Calculated properties

Ta2Nb2Mn in Fmmm was studied in r2SCAN, where its atomic volume equals 16 Å³/atom.
PtRhIrNb in Pmmm, No. 47 was studied in PBEsol, where its atomic volume equals 15 Å³/atom.
Within r2SCAN, Ga₄NP₂As in R3m, No. 160 (P = 6 GPa) is found to have an atomic volume of 18 Å³/atom.
Within r2SCAN, MoYN₃ in Ama2, No. 40 (under biaxial strain of -1.5% in the (010) plane) is found to have an atomic volume of 14 Å³/atom.
Within PET-OMat-S (machine-learned potential), hexagonal perovskite Ta₄Ba₅O₁₅ (+0.8% [11̄00] uniaxial strain) is found to have an atomic volume of 15 Å³/atom. As measured, unstrained Ta4Ba5O15 (P-3m1) has a volume of 14.23 Å³/atom (diffraction).
Hg2Ge2Bi3As in C2 was studied in PBEsol, where its atomic volume equals 31 Å³/atom.
Within SCAN+rVV10, CdTe in R3m is found to have an atomic volume of 34 Å³/atom. Experiment gives CdTe (F-43m) a volume of 34.01 Å³/atom (diffraction).
Li2InGaO4 in I-4 was studied in HSE06, where its atomic volume equals 12 Å³/atom.
Within PBEsol, In3AsS3 in Cm (+4.5% uniaxial strain along [001]) is found to have an atomic volume of 28 Å³/atom.
PtCoW in Imm2, No. 44 (+2% [010] uniaxial strain) was studied in LDA, where its atomic volume equals 13 Å³/atom.
Sn₃PdBa in Fmm2, No. 42 was studied in HSE06, where its atomic volume equals 27 Å³/atom.
lime (CaO) (-1.6% [110] uniaxial strain) was studied in rigid-ion Morse (force field), where its atomic volume equals 14 Å³/atom. In experiments on unstrained CaO (Fm-3m), the volume is 13.97 Å³/atom (293 K, diffraction).
HfLa₂SrO₆ in R3, No. 146 was studied in r2SCAN, where its atomic volume equals 16 Å³/atom.
TaTi2W2Mo in Amm2 was studied in r2SCAN, where its atomic volume equals 16 Å³/atom.
Hf2AlN in Immm was studied in r2SCAN, where its atomic volume equals 16 Å³/atom.
LaTiAu2Ga in I-4m2 was studied in r2SCAN, where its atomic volume equals 21 Å³/atom.